{"compound": "Rb₂MgSiO₄", "space_group": "#82", "method": "r2SCAN", "density [g/cm³]": 3.77, "energy above competing phases [meV/atom]": -26, "cohesive energy [eV/atom]": 5.05}
{"compound": "HgAsO₃", "space_group": "#162", "system": "start: HSE06", "method": "G0W0@HSE06 with spin-orbit coupling", "theoretical band gap [eV]": 3.74}
{"compound": "tetragonal NaBH₄", "space_group": "#137", "method": "r2SCAN+rVV10", "change of the mean refractive index with pressure [10⁻³ per GPa]": 15.00, "largest stress-optic coefficient [per TPa]": 3.3, "largest acousto-optic figure of merit for longitudinal sound [10⁻¹⁵ s³/kg]": 3.10, "largest Brillouin figure n⁷p²/ρv [10⁻⁹ m² s/kg]": 156.7}
{"compound": "strontium magnesium arsenide SrMg₂As₂", "space_group": "#164", "method": "HSE06", "electronic permittivity": 7.49, "lowest optical vibration at Γ [cm⁻¹]": 108, "highest vibration at Γ, with the longitudinal shift [cm⁻¹]": 301}
{"compound": "strontium antimonide SrSb₃", "space_group": "#221", "method": "r2SCAN+rVV10", "volume [Å³ per atom]": 28.6}
{"compound": "GaPSeS₃", "space_group": "#14", "method": "r2SCAN+rVV10", "formation energy [eV per atom]": -0.47}
{"compound": "LiOH", "space_group": "#129", "method": "HSE06", "theoretical least direct gap [eV]": 6.11}
{"compound": "RbAc2CuTeSe3", "space_group": "Cmcm", "method": "HSE06", "theoretical least direct gap [eV]": 1.73}
{"compound": "rubidium lithium thallium fluoride Rb₂LiTlF₆", "space_group": "#225", "method": "HSE06", "theoretical band gap [eV]": 5.50}
{"compound": "intermetallic NiPb", "space_group": "#194", "method": "r2SCAN", "formation energy [eV per atom]": 0.07}
{"compound": "Sr₂HgO₂I₂", "space_group": "#12", "method": "G0W0@r2SCAN (with r2SCAN's spin-orbit coupling added)", "theoretical least direct gap by G0W0 with spin-orbit coupling [eV]": 4.97, "theoretical excess of the least direct gap over the band gap by G0W0 with spin-orbit coupling [eV]": 0.26}
{"compound": "rubidium zinc arsenide RbZn₄As₃", "space_group": "#166", "lab value": "RbZn4As3 (P4/mmm): band gap = 0.58 eV (polycrystal, Arrhenius fit of intrinsic resistivity above 595 K)", "method": "HSE06", "theoretical band gap [eV]": 0.64}
{"compound": "intermetallic Na₉Li₁₆Lu₆Ir₅", "space_group": "#25", "method": "r2SCAN", "density [g/cm³]": 4.45, "energy above competing phases [meV/atom]": 27, "cohesive energy [eV/atom]": 2.96, "states at Fermi level [per eV per atom]": 0.43}
{"compound": "Ba₂SbCl", "space_group": "#166", "method": "r2SCAN+rVV10", "density [g/cm³]": 4.60, "energy above competing phases [meV/atom]": 76, "cohesive energy [eV/atom]": 4.07}
{"compound": "InBF4", "space_group": "Pbcn", "method": "r2SCAN+rVV10", "density [g/cm³]": 3.66, "cohesive energy [eV/atom]": 4.81}
{"compound": "L12 Pt3In", "space_group": "Pm-3m", "method": "r2SCAN", "formation energy [eV per atom]": -0.43}